Task: estimate the SevenNet-l3i5 (machine-learned potential) result for PdS₂ (palladium disulfide) (space group No. 141).
Answer: atomic volume 21.8 Å³/atom
When PdS2 (Pbca) is measured, the volume is 18.99 Å³/atom (diffraction).